Calculated properties

HSE06 predicts that ThCr2Si2-type BaRu$_{2}$As$_{2}$ [I4/mmm, #139] has a calculated band gap of 0.00 eV. When it is measured, the band gap is 0 eV (a metal, no gap).

PBEsol gives tetragonal iridium(IV) oxide (IrO$_{2}$) [P4$_{2}$/mnm, #136] (under uniaxial strain of -1.5% in the [001] direction) a resistivity times mean free path, ρλ (along c) of 16.27 10⁻¹⁶ Ω m², an energy relative to the unstrained cell of 3.757 meV/atom and a uniaxial stress, positive in tension of -7.518 GPa.

PBEsol gives CrGeF6 [R-3] a bulk modulus of 19 GPa.

LAK predicts that trigonal LiAu$_{2}$ZnAl [P3m1, #156] has a volume of 17.8 Å³ per atom.

r²SCAN gives C40 tantalum digermanide ([0001]–[1-100] shear strain: +0.75%) a density of states within about 0.2 eV of the Fermi level of 0.347 states/eV per atom, an energy relative to the unstrained cell of 0.311 meV/atom and a shear stress of 0.832 GPa.

PET-OMAD-S+D3(BJ) (machine-learned potential) predicts that 4H-carborundum [P6$_{3}$mc, #186] (+2.4% strain along [11-20], no Poisson relaxation) has an energy relative to the unstrained cell of 8.565 meV/atom and a uniaxial stress, positive in tension of 10.99 GPa.

HSE06 gives monoclinic Ti$_{4}$CN$_{3}$ [P2/m, #10] a formation energy of -1.49 eV per atom.

RPA@r2SCAN predicts that rhombohedral Ga$_{4}$C$_{3}$ [R-3m, #166] has a formation energy of 0.39 eV per atom.

PET-MAD-S 1.6 (machine-learned potential) predicts that tetragonal Ca$_{2}$Sn$_{2}$AsP [P4mm, #99] has a volume of 26.4 Å³ per atom.

HSE06 predicts that monoclinic Ca$_{4}$TaNbN$_{6}$ [C2, #5] has a calculated band gap of 2.14 eV.

LDA gives orthorhombic ordered Sn$_{0.2}$Si$_{0.8}$ [Imma, #74] (with the lattice vectors of GeSi$_{4}$) a density of states within about 0.2 eV of the Fermi level of 0.117 states/eV per atom.

PET-MAD-S 1.6 (machine-learned potential) predicts that orthorhombic lanthanum indium oxide (-2.25% strain along [100], no Poisson relaxation) has an energy relative to the unstrained cell of 5.288 meV/atom and a uniaxial stress, positive in tension of -5.396 GPa.

r²SCAN gives ScTaO4 [C2/c] (-3.6% biaxial strain in the (001) plane) an energy relative to the unstrained cell of 25.91 meV/atom and a mean in-plane stress, positive in tension of -11.05 GPa.

r²SCAN predicts that cubic MgTiCuZn [F-43m, #216] (remark: without LO-TO splitting) has a highest zone-center phonon of 294 cm⁻¹.

rVV10 predicts that monoclinic Y$_{4}$Ge$_{2}$Br$_{3}$Cl [Cm, #8] has a formation energy of -1.67 eV per atom.

r²SCAN gives monoclinic CaZrHf$_{2}$O$_{7}$ [C2, #5] a lowest optical phonon at the zone centre (negative if imaginary) of 47.74 cm⁻¹.

PBEsol predicts that Ir2Ni2GeSi [P4mm] has an elastic constant C33 of 391.0 GPa, an elastic constant C44 of 46.20 GPa, a Poisson's ratio (Hill average) of 0.389, a longitudinal speed of sound in a polycrystal of 4.977 km/s, a transverse speed of sound in a polycrystal of 2.122 km/s and an elastic Debye temperature of 306.9 K.

r²SCAN gives trigonal SnGeSiO$_{6}$ [P312, #149] ((0001) plane strained biaxially by -3%) a volume of 9.3 Å³ per atom.

PET-MAD-S 1.6 (machine-learned potential) gives monoclinic Na$_{2}$In$_{2}$S$_{3}$Se [C2, #5] a volume of 27.3 Å³ per atom.

PBEsol predicts that orthorhombic WCo$_{2}$ [Immm, #71] has a density of states within about 0.2 eV of the Fermi level of 1.287 states/eV per atom, a mean Fermi velocity of 2.548 10⁵ m/s, a spin polarisation near the Fermi level of -28.61 % and a largest spin moment on one atom of 0.458 μB.

PBEsol predicts that MgZn3S3Se [Amm2] (-2% biaxial strain in the (001) plane) has a lowest optical phonon at the zone centre (negative if imaginary) of 59.53 cm⁻¹, a mean electronic relative permittivity of 5.872 and a long-wavelength refractive index (mean over directions) of 2.423.

LDA gives orthorhombic CuAsS [Pmn2$_{1}$, #31] a density of states within about 0.2 eV of the Fermi level of 0.361 states/eV per atom.

HSE12 predicts that antiperovskite Sr3SnO [Pm-3m] (-0.8% uniaxial strain along [001]) has a calculated smallest direct gap of 0.308 eV, an energy relative to the unstrained cell of 0.629 meV/atom and a uniaxial stress, positive in tension of -1.053 GPa.

PBEsol predicts that trigonal Ti$_{6}$N$_{2}$O [P-31m, #162] has a density of states within about 0.2 eV of the Fermi level of 0.922 states/eV per atom, an elastic constant C11 of 387.4 GPa, an elastic constant C12 of 77.94 GPa, an elastic constant C13 of 94.03 GPa, an elastic constant C33 of 395.0 GPa and an elastic constant C44 of 22.01 GPa.